Calculated properties

PET-MAD-S 1.6 (machine-learned potential) predicts that Al3NPSb in Cm (+0.5% [100] uniaxial strain) has an elastic strain energy of 0.233 meV atom⁻¹ and a uniaxial stress (+ tensile, − compressive) of 0.802 GPa. DFT (PBE) predicts that Sr2HfRuO6 in I4/m (under biaxial strain of -1% in the (001) plane) has an electronic DOS in a window of about ±0.2 eV centered on the Fermi energy of 0.266 states/eV per atom, an electron spin polarization in an energy window around E_F of -98.34 % and a highest spin magnetic moment among all atomic sites of 1.402 μB. PW91 gives AlB2-type ZrB2 in P6/mmm an electronic DOS in a window of about ±0.2 eV centered on the Fermi energy of 0.105 states/eV per atom. HSE06@PBE predicts that Zn4GeSiO8 in I-4 (+3.6% shear strain between [001] and [100]) has a calculated minimum vertical band gap of 4.310 eV. r2SCAN+rVV10 predicts that CsCNS in Pnma (+2.4% shear deformation between [010] and [001]) has a CBM effective mass of 0.86 m₀. GLLB-SC gives ZrSnS3Se in P3m1 (external pressure of 1.5 GPa) a calculated E_gap of 1.09 eV. rSCAN predicts that CuGeO2 in P4/nmm has an electronic DOS in a window of about ±0.2 eV centered on the Fermi energy of 0.256 states/eV per atom. AM05 predicts that Mo5B2Si in I4/mcm (at 5 GPa) has an electronic DOS in a window of about ±0.4 eV centered on the Fermi energy of 0.601 states/eV per atom. DFT-LDA predicts that spinel CuCr2Se4 has a formation energy from the elements of -0.39 eV/atom. DFT (PBEsol) predicts that RuFeS4 in P2/m has a m_h* (harmonic average over directions) of 0.846 m₀, a Hill-averaged shear modulus G_H of 122.9 GPa, a Hill Young's modulus E_H of 298.9 GPa, a Hill-averaged Poisson ratio of 0.216 and a longitudinal sound speed in the polycrystalline material of 7.772 km/s. rev-vdW-DF2 gives InAlPSb in P3m1 (under biaxial strain of -1% in the (11-20) plane) a cell volume per atom of 27.6 A^3/atom. DFT (PBE) gives AgAlSSe in R3m (under biaxial strain of +3% in the (0001) plane) (remark: without LO-TO splitting) a top zone-centre optical mode of 493 cm-1. vdW-DF-cx gives FeB-type ZrSi a cell volume per atom of 17.5 A^3/atom. Experiment gives ZrSi (Pnma) a volume of 17.41 Å³/atom (diffraction). DFT (PBE) gives Bi2O2Se in I4/mmm (+0.75% uniaxial strain along [001]) a mean transverse strain ε_trans of -0.134 %. HSE06@PBE gives CsI in Pm-3m (keeping the CsBr lattice) a calculated E_gap of 4.86 eV. Experiment gives unstrained CsI (Pm-3m) a band gap of 6.2 eV. DFT (PBE) gives a 2D sheet of MoSSe (keeping the ZrSSe lattice) a calculated E_gap of 0.00 eV. MACE-MPA-0 (machine-learned potential) gives ordered PbS0.4Se0.6 in C2/m a compression modulus of 46 GPa. MACE-MPA-0 (machine-learned potential) predicts that GaAlN2 in P3m1 has a Hill-averaged shear modulus G_H of 105.4 GPa, a Hill Young's modulus E_H of 261.8 GPa, a stiffness matrix element C11 of 322.2 GPa, a stiffness matrix element C12 of 114.0 GPa, a stiffness matrix element C13 of 70.44 GPa and a stiffness matrix element C33 of 366.3 GPa. DFT (PBE) gives Sr2HfSnO6 in C2/m a ρ_calc of 6.829 g/cm^3, an avg. NN distance r_NN of 2.171 Å, an a-axis lattice constant of 10.03 Å, a b-axis length of 5.807 Å, a unit-cell edge length c of 5.826 Å and a lattice angle β of the conventional cell of 125.5 degrees. PBEsol+D3 predicts that a 2D sheet of Bi2AsSb3Se4Te5 (+2.4% uniaxial strain along the shortest lattice vector) (remark: doubtful) has an electron affinity χ of 4.42 eV. MACE-MPA-0+D3(BJ) (machine-learned potential) predicts that GaScO3 in P3m1 has a stiffness matrix element C44 of 38.69 GPa and a Hill-averaged Poisson ratio of 0.248. DFT (PBEsol) predicts that ordered Sc0.5In0.5N in P2/m has a formation energy from the elements of -0.94 eV/atom. DFT (r2SCAN) gives α-Ta2C in P-3m1 (-1.2% biaxial strain in the (0001) plane) (remark: doubtful) a mean carrier speed at the Fermi energy of 4.484 10⁵ m/s. optB88-vdW predicts that Hf3Ti2NbN6 in Amm2 has a formation energy from the elements of -1.81 eV/atom. DFT (PBEsol) gives NiFe in P-6m2 a magnetic moment of 1.52 μ_B/atom. Experiment gives Fe0.5Ni0.5 (alloy, Fm-3m) a saturation moment per atom of 1.65 μB (magnetisation). PET-OMat-S (machine-learned potential) gives TaTiN2 in P4/mmm a cell volume per atom of 10.3 A^3/atom. hybrid DFT (HSE06) predicts that La2GeSiO7 in Cm (on the lattice of In2GeSiO7) has a calculated minimum vertical band gap of 6.208 eV. rVV10 gives In2Al4N3Sb3 in P3m1 (at 2 GPa) a calculated E_gap of 0.00 eV. PBE+D3(BJ) gives In5GaTe2Se4 in P3m1 (under biaxial strain of +3.6% in the (0001) plane, other dimensions fixed) an avg. NN distance r_NN of 2.735 Å, a shortest bond length from Ga to its first coordination sphere of 2.634 Å and a longest center-to-vertex distance in the Ga coordination polyhedron of 2.661 Å. RPBE predicts that MgGeN2 in P3m1 (under biaxial strain of +3% in the (0001) plane, other dimensions fixed) (remark: without LO-TO splitting) has a top zone-centre optical mode of 731 cm-1. PET-OMat-S (machine-learned potential) predicts that Sc2InAl3N6 in Cm has a formation energy from the elements of -1.12 eV/atom. PET-OMat-S (machine-learned potential) gives PdSi in Pm-3m a compression modulus of 166 GPa.